In experiments on AgI (P63mc), the volume is 34.03 Å³/atom (diffraction). When beta-silver iodide in P63mc is calculated with r2SCANh, the cell volume per atom is 35.7 Å3/atom. When bismuth copper oxyselenide in P4/nmm is calculated with GGA-PBE, the cell volume per atom is 17.8 Å3/atom. In experiments on KY(TeO3)2 (Pnma), the volume is 17.39 Å³/atom (298 K, diffraction). We ran PBE0 on KY(TeO3)2 in Pnma and found that its cell volume per atom is 18.1 Å3/atom. When CdI2-type cobalt(II) bromide is calculated with r2SCAN+rVV10, the cell volume per atom is 24.2 Å3/atom. When FeCr2O4 (Fd-3m) is measured, the volume is 10.50 Å³/atom (diffraction). When spinel iron chromite is calculated with vdW-DF3-opt2, the cell volume per atom is 10.2 Å3/atom. Experimentally, EuIr2Si2 (I4/mmm) has a volume of 16.78 Å³/atom (diffraction). When EuIr2Si2 in I4/mmm is calculated with optB88-vdW, the cell volume per atom is 17.3 Å3/atom. When tetragonal Heusler Rh2FeSn is calculated with r2SCANh, the cell volume per atom is 14.8 Å3/atom. Experimentally, NiSi (Pnma) has a volume of 12.09 Å³/atom (diffraction). We ran r2SCAN, at 300 K with vibrations on MnP-type nickel monosilicide and found that its cell volume per atom is 12.0 Å3/atom. We ran B3LYP on yttrium dialuminide in Fd-3m and found that its cell volume per atom is 20.6 Å3/atom. Experimentally, MnB (Pnma) has a volume of 8.59 Å³/atom (300 K, diffraction). When β-manganese monoboride is calculated with PET-OMat (a learned potential that was trained on PBE), at its own relaxed structure and not DFT's, the cell volume per atom is 8.4 Å3/atom. We ran vdW-DF3-opt2 on Mo5Ge3 in P63/mcm and found that its cell volume per atom is 15.2 Å3/atom. Measurements on CsH2PO4 (P21/m) find a volume of 14.67 Å³/atom (diffraction). We ran r2SCANh on monoclinic cesium dihydrogen phosphate in P21/m and found that its cell volume per atom is 14.5 Å3/atom. In experiments on Zr2Co (I4/mcm), the volume is 18.62 Å³/atom (diffraction). When Zr2Co in I4/mcm is calculated with PET-OMATPES (a learned potential that was trained on r2SCAN), at its own relaxed structure and not DFT's, the cell volume per atom is 18.3 Å3/atom. As measured, GdRh (Pm-3m) has a volume of 20.27 Å³/atom (diffraction). When CsCl-type GdRh is calculated with GGA-PBEsol, the cell volume per atom is 19.7 Å3/atom. Measurements on TaV2 (Fd-3m) find a volume of 15.29 Å³/atom (diffraction). When C15 TaV2 in Fd-3m is calculated with PBEsol, at 300 K with vibrations, on the crystal relaxed again in that, the cell volume per atom is 14.7 Å3/atom. When Ba3MgNb2O9 (P-3m1) is measured, the volume is 13.64 Å³/atom (diffraction). When Ba3MgNb2O9 in P-3m1 is calculated with revPBE+D3, the cell volume per atom is 13.7 Å3/atom.